compound & space group & system & experimental value & functional & remark & result \\
\hline
AgGaGeO4 & R3c & - & - & r2SCAN, for one domain at 0 K & - & magnitude of d_33 along [001] 8.3 pC/N \\
CoZn3 & I4/mmm & - & - & r2SCAN & - & density ρ 8.33 g/cm³; energy above the lowest-energy combination of other phases 34 meV/atom; cohesion energy 2.32 eV/atom; density of states at the Fermi level 0.13 per eV per atom \\
BaAgBiSe3 & P21/c & wavelength: 355, thickness: 2000, diameter: 50, bias: 3, gap: HSE06, bands: semilocal & - & HSE06, with r2SCAN's spin-orbit correction & - & calculated absorber energy bandgap (E_g) in the photodiode 1.54 eV \\
CoGa3(101) slab & P42/mnm & nonmagnetic calculation & - & r2SCAN & - & specific surface energy 1.2 J/m² \\
ordered ScMg0.75Zn0.25 & P4/mmm & - & - & r2SCAN, with independent particles & - & imaginary refractive index k of the film at 193 nm 2.40; refractive index n of the film at 193 nm 0.82; film thickness required to reach an optical density of 3 at 193 nm 47 nm \\
ScAsS & P21/m & temperature: 300 & - & Boltzmann equation in r2SCAN & without scattering by electrons; metallic, and in good metals electrons carry most of the heat; the lattice part leaves out scattering by electrons, so may be too high & average lattice thermal conductivity at 300 K from the Boltzmann transport equation with r2SCAN 8.76 W/mK; smallest principal value of the lattice thermal conductivity tensor at 300 K calculated with the r²SCAN functional 3.68 W/mK; maximum-to-minimum directional phonon thermal conductivity ratio at 300 K from the r²SCAN functional 3.18 \\
Hg8In & C2/m & (110) surface & - & r2SCAN+rVV10 & - & electron work function 4.2 eV \\
ordered Mg0.75Hg0.25O & Cm & - & - & r2SCAN & - & magnetization M 0.0 μB/atom \\
zinc silicon arsenide & P-4m2 & - & - & strained cells' stresses (r2SCAN+rVV10) & - & AMSET input longitudinal modulus 144 GPa \\
Cu2HgGeSe2S2 & C2 & - & - & r2SCAN & - & e-ph coupling parameter for 0.1 doped holes per atom using the r²SCAN functional 0.28; Allen–Dynes log-average phonon frequency (0.1 holes/atom, r2SCAN) 11.5 meV; superconducting T_c from an anisotropic r2SCAN calculation at a hole concentration of 0.1 per atom 0.0 K; r2SCAN superconducting transition temperature at a doping of 0.1 holes per atom 0.0 K \\
NiPdSi2(111) slab & Pmc21 & nonmagnetic calculation & - & r2SCAN+rVV10 & - & specific surface energy 1.8 J/m² \\
Ti4CO5 & C2 & - & - & r2SCAN & - & average volume per atom 11 Å³ per atom \\
MgAuSb(110) slab & F-43m & - & - & r2SCAN & - & electron work function 4.1 eV \\
LaMnSbO6 & P-31c & temperature: 300 & - & r2SCAN & without scattering by spins & r2SCAN Boltzmann-transport lattice thermal conductivity κ_l along the best-conducting direction at 300 K 7.93 W/mK; mean κ_lat at 300 K with no phonon–isotope scattering (r2SCAN phonon BTE) 7.28 W/mK; κ_ph,a (300 K, r2SCAN BTE) 7.93 W/mK; κ_ph(300 K) parallel to b from the Peierls–Boltzmann equation at the r²SCAN level 7.93 W/mK; phonon thermal conductivity along the c axis at 300 K from r2SCAN Boltzmann transport calculations 5.94 W/mK \\
NbTe4Br & C2/c & - & - & r2SCAN+rVV10 & - & rigidity modulus 11 GPa; elastic modulus 28 GPa \\
sodium orthoplumbate & Cmcm & - & - & HSE06 & - & calculated minimum direct band gap 2.88 eV \\
barium magnesium tantalate & P-3m1 & - & volume = 13.65 Å³/atom (diffraction) & r2SCANh & - & average volume per atom 14 Å³ per atom \\
SbTe5 & P2/m & - & - & r2SCAN, intrinsic part, bands filled at 300 K & - & spin-Hall conductivity (SHC) at the r²SCAN level 303 ħ/e S/cm; r²SCAN intrinsic SHC for a spin current polarized along its flow direction 194 ħ/e S/cm \\
Li4Mn3Fe3Sb2O16 & P1 & - & - & r2SCAN+U & - & formation energy from the elements -2.0 eV/atom \\
Ti6N(11-21) slab & P-31m & - & - & r2SCAN & - & electron work function 4.0 eV \\
TiNb2C3 & C2/m & - & - & r2SCAN & - & r2SCAN Fermi-surface spread of the superconducting gap Δ_k, including any spin-orbit correction 29 %; intrinsic London penetration depth from r²SCAN, with any correction for spin-orbit coupling 44 nm; coherence length ξ of the defect-free superconductor from r2SCAN, with any correction for spin-orbit interaction 66 nm; λ⟨ω²⟩ (r2SCAN, with any SOC correction) 1351 meV²; logarithmically averaged phonon energy ħω_log 33.1 meV \\
Ti8Al & I4/mmm & - & - & r2SCAN & - & calculated band-gap energy 0.0 eV \\
sapphire (alumina) & - & - & formation enthalpy = -1675 kJ/mol (corundum, 298 K) & r2SCAN+rVV10 & - & formation energy from the elements -3.4 eV/atom \\
La2CuBi4 & P-4m2 & - & - & r2SCAN & - & bulk modulus K 58 GPa \\